Computed values

DFT (r2SCAN) gives H substituting for O (site 1 of 2) in SiO2 (P6322) (1 in 24) a ΔE_sub of 7.08 eV. hybrid DFT (HSE06) gives HfTa₂NbN₄(112̄0) (P3m1, #156) (6.0 Å film) (remark: doubtful: it includes the strain energy of another functional's geometry) a specific surface energy of 2.67 J m-2. TM predicts that a neutral yttrium self-interstitial in Chevrel-phase YMo₆Se₈ (30-atom cell) has an average DOS within approximately ±0.4 eV of the Fermi level of 0.228 states/eV per atom. r2SCAN+SOC gives Ti₅Te₈ (C2/m, #12) an average DOS within approximately ±0.4 eV of the Fermi level of 0.766 states/eV per atom. DFT-PBEsol predicts that B substituting for Ge in Cu2GeTe3 (Cm) (1 in 5) has a ΔE_sub of 0.91 eV. MS-B86bl predicts that In₂AlGa₃Te₅Se (Cm, #8) has a CBM effective mass of 0.22 m₀. HISS+SOC gives ordered Mg₀.₅Cd₀.₂₅Zn₀.₂₅Te (Amm2, #38) a calculated max. energy gap near E_F of 2.318 eV and a calculated occupied-unoccupied gap of 2.318 eV. DFT (r2SCAN) gives Sc₄AuGa₃(1 1 0) (P4/mmm, #123) (4.7 Å film) a vacuum work function of 3.84 eV. DFT (LDA) predicts that the (001) surface of ZrGe3 (Cmcm) (11.5 Å film) has a vacuum work function of 4.47 eV. HISS predicts that the (11-20) surface of V4InC2As (P-6m2) (7.6 Å film) has an average DOS within approximately ±0.2 eV of the Fermi level of 0.358 states/eV per atom. DFT (r2SCAN) gives a neutral As vacancy (site 4 of 4) in In5AlAs6 (R3) (48-atom cell) a mean radial displacement of the defect's first coordination shell (positive outward) of -0.125 Å and a max. displacement of host atoms of 0.718 Å. PET-MAD-S 1.6 (machine-learned potential) gives Y₂Al₃Si₂ (C2/m, #12) a volume of 19.1 A^3/atom. Measurements on it find a volume of 19.11 Å³/atom (293 K, diffraction). hybrid DFT (HSE06) gives LuAgTe₂(1 0 1) (P4̄2₁m, #113) (7.7 Å film) a calculated minimum direct energy gap of 2.173 eV. TASK gives Ba₆Sr₈Ca(0001) (R3̄, #148) (8.5 Å film) a vacuum work function of 2.46 eV. DFT (r2SCAN) gives BaHAt(1 0 0) (P4/nmm, #129) (11.8 Å film) a specific surface energy of 0.37 J m-2. DFT-PBEsol gives lead replacing indium in In₂Ga₄As₃Sb₃ (P31m, #157) (1 in 6) (remark: doubtful) a ΔE_sub of 0.99 eV. DFT (r2SCAN) gives a neutral copper vacancy in AuAgCu₂ (Pmmm, #47) (32-atom cell) an average DOS within approximately ±0.4 eV of the Fermi level of 0.261 states/eV per atom. r2SCAN+D4 gives a neutral Sr vacancy (next to 4 Ga and 12 Zn) in Sr3Zn8Ga3 (P-1) (28-atom cell, from the pure elements) a defect formation energy of 2.20 eV. hybrid DFT (HSE06) predicts that the (110) surface of CoAg3Zn4 (P4/mmm) (10.1 Å film) has a vacuum work function of 4.39 eV. hybrid DFT (HSE06) gives Li₂PbGeS₃Se(0 1 0) (Cm, #8) (9.2 Å film) a calculated band gap of 2.87 eV. r2SCAN+rVV10 gives a neutral Ir vacancy (site 1 of 3) in Sc3Ir2Co (P-3m1) (36-atom cell, from the pure elements) (remark: doubtful: it includes the strain energy of another functional's geometry) a defect formation energy of 3.61 eV. r2SCAN+D3(BJ) predicts that In₂GaTeSe₂ (P3m1, #156) has a unit-cell parameter a of 4.037 Å and a cell parameter along the c axis of 25.32 Å. DFT (r2SCAN) predicts that In4GaTe5 (Immm) has a unit-cell parameter a of 4.330 Å, a lattice constant b of 6.218 Å, a cell parameter along the c axis of 21.80 Å, a density of 6.605 g cm⁻³, an average nearest-neighbor distance of 3.058 Å and a closest atom–atom distance of 3.029 Å. hybrid DFT (HSE06) predicts that Sr₂Ag₂In(1 0 1) (P4/mbm, #127) (9.4 Å film) has an average DOS within approximately ±0.2 eV of the Fermi level of 0.521 states/eV per atom.